DFT results

## pyrite-type PdN2 (Pa-3), Ag-for-Pd substitution, 1/8 substitution
HSE06 results
remark: doubtful: the k-points may have missed a band edge, or a crossing of bands
computed maximum bandgap in the neighbourhood of the Fermi energy: 0.435 eV

## NaFeGe2O6 pyroxene, (001) facet, 7.9 Å thin film
WC results
remark: not the ground state; doubtful: it includes the strain energy of another functional's geometry
surface energy per unit area: 1.1 J m⁻²

## Ba4 Ca5 Sr4 (I4/m), (100) facet, 22.2 Å thin film
AM05 results
density of states within about 0.2 eV of the Fermi energy: 1.475 states/eV per atom

## O3 Pb1 Sn1 (R-3)
PBEsol results
atomic volume: 17 Å³ per atom
lab value: O3 Pb1 Sn1 (Fd-3m): volume = 15.39 Å³/atom (diffraction)

## B1 Rh6 Sc2 (Fm-3m), neutral B vacancy, 36-site supercell
SCAN+rVV10 results
density of states within about 0.4 eV of the Fermi energy: 0.729 states/eV per atom

## Au1 B1 Ni3 Y1 (P-31m), C-for-B substitution, 1/6 substitution
HSE03 results
density of states within about 0.4 eV of the Fermi energy: 0.360 states/eV per atom

## S3 Ti1 (P21/m), Mn-for-S substitution (site 1 of 3), 1/24 substitution
DD-PBE0 results
remark: doubtful
computed maximum bandgap in the neighbourhood of the Fermi energy: 0.297 eV
lab value: undoped S3 Ti1 (P21/m): optical gap = 1.0 eV (rounded literature value)

## CrIrAl2 (Fm-3m)
LDA results
remark: doubtful: it includes the strain energy of another functional's geometry
E_f: -0.5 eV per atom

## Co9 Si2 Th1 (I41/amd), neutral Si vacancy, 24-atom host supercell, chemical potentials taken from the elemental phases
HSE06 results
remark: doubtful: it includes the strain energy of another functional's geometry
defect formation energy: 2.1 eV

## Si9 Sn1 (I-4), neutral Si self-interstitial, 30-site supercell
HSE06 results
computed maximum bandgap in the neighbourhood of the Fermi energy: 0.948 eV
largest local spin magnetic moment μ_spin: 0.000 μ_B

## Nb1 Ti1 (I4/mmm), (110) facet, 14.7 Å thin film
r2SCAN+SOC results
work function φ: 3.4 eV

## Se5 Te1 Zn6 (Cm), P-for-Se substitution (site 3 of 5), 1/15 substitution
HSE06 results
computed maximum bandgap in the neighbourhood of the Fermi energy: 1.817 eV
computed highest occupied to lowest unoccupied eigenvalue gap: 0.000 eV

## MnPdO4 (C2/m)
rVV10 results
remark: not the ground state; doubtful
directionally averaged hole effective mass (harmonic mean): 3.211 m_e

## Al1 N2 Sc1 (Pmm2), neutral Al vacancy (site 1 of 3), 48-atom host supercell, chemical potentials taken from the elemental phases
PET-OMat-S (machine-learned potential) results
defect formation energy: 6.8 eV

## Cu2 Se4 Sn1 Tl2 (Fmm2), (110) facet, 12.0 Å thin film
HISS results
electron affinity: 4.6 eV

## TiRhPdGa (I-4m2), In substituting for Ga, 1 in 8
PBEsol results
substitution energy: 0.7 eV